DFT results

Crystal; Space group; System; Functional; Remark; Result; measured
WSb2S; C2/m; (110) surface, 15.6 Å film; HSE06; -; E_vac − EF 4.5 eV; -
Hf6ZnSn2; P-62m; -; PBEsol; -; V/N 21 Å³ per atom; -
orthorhombic CoPt5; #38; -; PBEsol+DMFT; -; "largest persistent d-electron local moment in the paramagnet 1.860 μ_B; max. d-shell μ_inst 2.013 μ_B"; -
monoclinic Hf3Rh2NiGa2Al; #8; -; r²SCAN+SOC; -; DOS within ~0.4 eV of EF 0.446 states/eV per atom; -
trigonal Cs2PdTeO6; #164; -; SevenNet-0 (machine-learned potential); -; "shear modulus (VRH average) 10.21 GPa; VRH Young's modulus 27.22 GPa; C11 32.47 GPa; C12 14.76 GPa; C13 11.80 GPa; C33 145.1 GPa"; -
orthorhombic La2IrGe3; #69; Pd substituting for Ir, substituted fraction x = 1/4; PBEsol; -; DOS within ~0.4 eV of EF 0.458 states/eV per atom; -
trigonal KAsSeO6; #149; -; HSE06; -; "calculated largest energy gap near the Fermi level 4.761 eV; calculated HOMO-LUMO energy gap ΔEHL 4.761 eV"; -
Zn3CdSTe3; R3m; -; PBEsol; -; V/N 27 Å³ per atom; -
SrCuSeF; P4/nmm; (100) surface, 6.0 Å film; HSE06; -; calculated minimum vertical band gap 1.757 eV; SrCuSeF (P4/nmm): optical gap = 2.8 eV (at an unstated temperature, by optical transmission, on a film)
tetragonal Fe2PtNiN; #123; -; r²SCAN+rVV10; -; "DOS within ~0.4 eV of EF 0.583 states/eV per atom; spin polarization near the Fermi level -65.73 %; maximum local spin moment 2.890 μ_B"; -
monoclinic MgCdZnO3; #10; neutral O vacancy (next to 2 Cd and 4 Mg), periodic cell with 24 atoms; r2SCAN; -; "mean radial displacement of the defect's first coordination shell (positive outward) -0.066 Å; max. displacement of host atoms 0.677 Å"; -
monoclinic SnGeSe4; #10; -; r²SCAN+D3(BJ); -; average spacing between adjacent layers 6.162 Å; -
tetragonal scheelite BiVO4; -; Ni substituting for Bi, substituted fraction x = 1/4; r2SCAN; doubtful: the moment doesn't fit the electron count, so bands are partly filled on this k-mesh; "calculated largest energy gap near the Fermi level 1.962 eV; calculated HOMO-LUMO energy gap ΔEHL 0.000 eV"; -
monoclinic LiSb3O8; #14; Pd substituting for Li, substituted fraction x = 1/4; r2SCAN; doubtful: the moment doesn't fit the electron count, so bands are partly filled on this k-mesh; "total magnetization of the cell 1.798 μ_B; maximum local spin moment 1.350 μ_B"; -
(110) tetragonal Ag4Cu surface; #123; 8.1 Å slab; PBEsol; doubtful; DOS within ~0.2 eV of EF 0.288 states/eV per atom; -
tetragonal La2MnPt3As4; #115; neutral As vacancy (site 3 of 3), 30-atom supercell, referenced to the pure elements; SevenNet-0 (machine-learned potential); not the ground state; formation energy 1.1 eV; -
PdAgZn2; Fm-3m; -; PBEsol; -; "DOS within ~0.2 eV of EF 0.303 states/eV per atom; ⟨vF⟩ 11.63 10⁵ m/s; shear modulus (VRH average) 29.83 GPa; VRH Young's modulus 83.59 GPa; C11 147.7 GPa; C12 137.4 GPa"; -
(100) orthorhombic Ag2H2F5 surface; #71; 7.1 Å slab; HSE06; -; IP 7.9 eV; -
Mg3CdO4; Cmmm; -; HISS; -; "calculated largest energy gap near the Fermi level 5.094 eV; calculated HOMO-LUMO energy gap ΔEHL 5.094 eV"; -
Nb2RhAu2; Immm; (110) surface, 9.3 Å film; HISS+SOC; -; E_vac − EF 4.9 eV; -
tetragonal BaZrO3; #140; -; HSE06; -; "calculated largest energy gap near the Fermi level 4.813 eV; calculated HOMO-LUMO energy gap ΔEHL 4.813 eV"; BaZrO3 (cubic perovskite, Pm-3m): band gap = 5.33 eV
monoclinic SrGeN2; #14; neutral N vacancy (3-fold site), 32-atom supercell, referenced to the pure elements; PET-OMat-S (machine-learned potential); -; formation energy 1.7 eV; -
(11-20) trigonal ScPd2AgGa2 surface; #164; 8.8 Å slab; r²SCAN+D3(BJ); -; E_vac − EF 4.4 eV; -
La2Fe2GeSi; P4mm; neutral Fe interstitial, 24-atom cell, from the pure elements; LDA; doubtful: it includes the strain energy of another functional's geometry; formation energy 1.3 eV; -
tetragonal Ag2HgSnTe4; #121; In substituting for Hg, substituted fraction x = 1/4; PBEsol; doubtful; substitutional energy -0.3 eV; -
HP-clinoenstatite MgSiO3; -; Sb substituting for Si, 25% Sb doping; WC; -; "total magnetization of the cell 0.989 μ_B; maximum local spin moment 0.271 μ_B"; -
(100) orthorhombic TaPt2Ni surface; #59; 8.8 Å slab; EAM (force field); -; surface energy per unit area 2.1 J/m²; -
ZrNb2Si2C5; P3m1; B substituting for C (next to 4 Nb), 1 in 20; AM05; -; DOS within ~0.4 eV of EF 0.294 states/eV per atom; -
tetragonal GaAlSb2; #115; neutral antisite Sb on the Ga sublattice (site 2 of 2), 48-atom supercell, referenced to the pure elements; SevenNet-l3i5 (machine-learned potential); -; formation energy 1.1 eV; -
Ru2CoCuAl2; P4/mmm; (110) surface, 6.1 Å film; PBEsol; doubtful; DOS within ~0.2 eV of EF 1.183 states/eV per atom; -
monoclinic Al2Se5; #9; -; HSE06+D3; -; mean bond length at the Al site for 4-fold coordination 2.417 Å; -
(001) orthorhombic Ag2Cu surface; #69; 16.4 Å slab; PBEsol; -; "mean distance to the closest neighbouring atom 2.668 Å; geometric slab thickness excluding atomic radii 14.39 Å; min. internuclear distance 2.447 Å"; -